First-principles data

- Ta2NbCo9 in P-3m1, no. 164: DFT-PBEsol volume 12 Å³ per atom
- ScCuTe2 in P3m1: DFT-PBE volume 26 Å³ per atom
- ZrPtAs2Br2 in Pm: rev-vdW-DF2 volume 23 Å³ per atom
- In2AlNSb2 in I-4m2, no. 119, -1% biaxial strain in the (001) plane: LAK volume 27 Å³ per atom
- Hf3Zr4C2N5 in I4mm, no. 107, +1.6% biaxial strain in the (001) plane: PET-MAD-S 1.6 (machine-learned potential) volume 13 Å³ per atom
- BaAgAs in P6_3/mmc, no. 194, +1.5% uniaxial strain along [0001]: SevenNet-l3i5+D3(BJ) (machine-learned potential) volume 28 Å³ per atom; vs expt.: unstrained BaAgAs (P63/mmc): volume = 27.32 Å³/atom (diffraction)
- CaNi5 in P6/mmm, no. 191: SevenNet-0 (machine-learned potential) volume 14 Å³ per atom
- LaPd2As2 in I4/mmm, +1.5% biaxial strain in the (001) plane: PET-MAD-S 1.6 (machine-learned potential) volume 20 Å³ per atom
- ordered Sn0.75Si0.25 in P-4m2, no. 115: DFT (LDA) volume 30 Å³ per atom
- CuTaS3 in Pnma, no. 62, +1% biaxial strain in the (001) plane: DFT-PBEsol volume 19 Å³ per atom; vs expt.: unstrained CuTaS3 (Pnma): volume = 19.80 Å³/atom (diffraction)
- La2Zr2O7 in Fd-3m, -1.6% uniaxial strain along [001]: DFT-PBEsol volume 14 Å³ per atom; vs expt.: unstrained La2Zr2O7 (Fd-3m): volume = 14.26 Å³/atom (diffraction)
- ordered GaSe0.75S0.25 in P3m1, no. 156: PET-OMAD-S+D3(BJ) (machine-learned potential) volume 22 Å³ per atom
- MoB2 in P6_3/mmc, no. 194: DFT-PBEsol volume 9 Å³ per atom; vs expt.: MoB2 (P6/mmm): volume = 8.27 Å³/atom (diffraction)
- wurtzite SiC, started as wurtzite: WC volume 10 Å³ per atom; vs expt.: volume = 10.34 Å³/atom (diffraction)
- AuFeV2O7 in C2: DFT-PBE volume 13 Å³ per atom
- WN in P6_3/mmc, no. 194: rSCAN volume 10 Å³ per atom; vs expt.: WN (P-6m2): volume = 10.23 Å³/atom (diffraction)
- NaAu2Ni2P4 in P-3m1, no. 164: DFT-PBEsol volume 17 Å³ per atom
- Ba2ZrTiO6 in P4/mmm, no. 123, -0.8% biaxial strain in the (110) plane: DFT-PBE volume 14 Å³ per atom
- TiTaMo4 in Amm2, +0.8% uniaxial strain along [001]: EAM (force field) volume 16 Å³ per atom
- CuO in Fm-3m, no. 225: DFT-PBEsol volume 9 Å³ per atom; vs expt.: CuO (C2/c): volume = 9.85 Å³/atom (diffraction)
- InP: DFT-r2SCAN volume 26 Å³ per atom; vs expt.: volume = 25.41 Å³/atom (diffraction)
- AlB7N8 in Fmm2, no. 42: GFN1-xTB (tight binding) (remark: doubtful: it relaxed to a cell whose proportions differ from the given one's by over 8%) volume 10 Å³ per atom
- ordered Ge2.5Si0.5N4 in I-4, no. 82: DFT (LDA) volume 11 Å³ per atom
- MgVO3 in Pm-3m, no. 221: CHGNet 0.3.0 (machine-learned potential) volume 11 Å³ per atom; vs expt.: MgVO3 (Cmmm): volume = 13.88 Å³/atom (diffraction)
- Os2P2NCl in Pc, -2.25% uniaxial strain along [010]: DFT (LDA) volume 13 Å³ per atom
- Mg2YNbO6 in Cc: MACE-MPA-0 (machine-learned potential) volume 14 Å³ per atom
- ZnCdGe2O6 in R3, no. 146, at 10 GPa: DFT (LDA) volume 10 Å³ per atom
- SrPbTiSnO6 in Pmm2, no. 25, -3% biaxial strain in the (001) plane: DFT (LDA) volume 12 Å³ per atom
- corundum-type In2O3: PET-MAD-S 1.6 (machine-learned potential) volume 13 Å³ per atom; vs expt.: volume = 12.61 Å³/atom (diffraction)
- CdZn2Se3 in P3m1, no. 156: PET-OMAD-S (machine-learned potential) volume 24 Å³ per atom
- NiO in P4_2/mmc, no. 131, +2% uniaxial strain along [100]: DFT-PBE volume 10 Å³ per atom; vs expt.: unstrained NiO (Fm-3m): volume = 9.12 Å³/atom (diffraction)
- TiGe in F-43m, no. 216: DFT (LDA) volume 23 Å³ per atom